Calculated properties

| compound | space group | case | functional | volume [Å³/atom] | expt. |
|---|---|---|---|---|---|
| InCuPdHf | No. 216 | +1.5% equibiaxial strain in (110) | r2SCAN+D3(BJ)-ATM+SOC | 16.9 | - |
| Gd<sub>6</sub>As<sub>2</sub>PSb<sub>3</sub> | No. 12 | - | HSE06 | 27.6 | - |
| CdSiN2 | I-42d | at 10 GPa | BEEF-vdW | 11.5 | - |
| BaGeAs<sub>2</sub>O<sub>8</sub> | No. 12 | +0.5% equibiaxial strain in (001) | r2SCAN | 14.1 | - |
| Ni<sub>3</sub>Mo | No. 223 | - | PET-OMat-S (machine-learned potential) | 12.1 | Ni3Mo (Pmmn): volume 11.90 Å³/atom (diffraction) |
| SnTi<sub>3</sub>C | No. 221 | - | LAK | 15.6 | - |
| Ta<sub>2</sub>O<sub>5</sub> | No. 65 | under an applied pressure of 4.5 GPa | r2SCAN | 13.6 | Ta2O5 (Pmmm) at ambient pressure: volume 12.73 Å³/atom (diffraction) |
| cubic HfCaF<sub>6</sub> | - | - | r2SCAN | 19.1 | - |